Computed values

[G₀W₀@r2SCAN (with r2SCAN's spin-orbit coupling added)] SnTi2O6 (space group P-31m): calculated lowest direct energy gap at the G0W0 level including spin–orbit interaction = 4.10 eV, calculated G₀W₀+SOC gap difference Eg(direct) − Eg(fundamental) = 0.48 eV
[r2SCAN+rVV10] MnNaCl4 (space group C2/c): calculated energy band gap = 1.50 eV
[r2SCAN+rVV10] Ba4Li3H10 (space group I4/mmm): formation energy from the elements = -0.60 eV/atom
[HSE06] calcite-type ScBO3 (space group R-3c), temperature: 300: lattice thermal conductivity along the c axis at 300 K (BTE, HSE06) = 17.70 W/(m·K); vs expt.: thermal conductivity = 23 W/(m K) (along c, 300 K, absolute steady-state longitudinal heat flow)